Computed values

| formula | symmetry | system | experiment | method | remark | result |
|---|---|---|---|---|---|---|
| cadmium metastannate | C2/m | +2% (001) biaxial strain | - | DFT (LDA) | - | volume 14 Å³ per atom |
| cubic ZrO2 | Fm-3m | at 2 GPa | ZrO2 (cubic fluorite, Fm-3m) at ambient pressure: band gap 5.8 eV (indirect) | DFT-PBEsol | - | calculated band gap 3.3 eV |
| PdCuSn2 | Pnnm | - | - | SevenNet-0 (machine-learned potential) | - | bulk modulus 98 GPa |
| Ni5Zn2Al3 | P4/mmm | - | - | PET-OMat-S (machine-learned potential) | - | shear modulus (Hill average) 51.25 GPa; Young's modulus (Hill average) 138.3 GPa; elastic constant C11 178.2 GPa; elastic constant C12 140.1 GPa; elastic constant C13 145.1 GPa; elastic constant C33 164.9 GPa |
| Ba3ZrTi2O9 | P4/mmm | - | - | DFT-HSE06 | - | calculated smallest direct gap 3.384 eV |
| ordered Sn0.25Si0.75O2 | P3 | -3% (0001) biaxial strain | - | DFT-PBEsol | - | lattice constant a 5.044 Å; lattice constant c 9.110 Å; density 2.738 g/cm³; mean distance to the nearest neighbour 1.643 Å; shortest distance from O to its first shell of neighbours 1.609 Å; longest distance from O to its first shell of neighbours 1.630 Å |
| ordered Hg0.5Zn0.5Te | P-4m2 | - | - | DFT-r2SCAN | - | elastic constant C33 60.50 GPa; elastic constant C44 25.80 GPa; Poisson's ratio (Hill average) 0.316; longitudinal speed of sound in a polycrystal 3.192 km/s; transverse speed of sound in a polycrystal 1.655 km/s; elastic Debye temperature 174.1 K |
| ordered Mg0.75Cd0.25O | Cm | - | - | DFT (LDA) | - | hole mass (harmonic mean over directions) 2.122 m_e |
| NbCo2Pt | P4/mmm | - | - | DFT-PBEsol | - | density of states within about 0.2 eV of the Fermi level 0.542 states/eV per atom; mean Fermi velocity 3.058 10⁵ m/s; spin polarisation near the Fermi level -33.90 %; largest spin moment on one atom 0.450 μB |
| cubic boron monoarsenide | - | - | a = 4.78 Å (powder X-ray diffraction), density 5.22 g/cm³ | DFT-PBE | - | lattice constant a 4.813 Å; density 5.107 g/cm³; mean distance to the nearest neighbour 2.084 Å; shortest distance from B to another atom 2.084 Å |
| Th2CeO6 | Immm | - | - | r2SCAN+D4 | doubtful | hole mass (harmonic mean over directions) 1.283 m_e |
| Sb2RuCoO6 | P4mm | - | - | rev-vdW-DF2 | - | formation energy -1.0 eV per atom |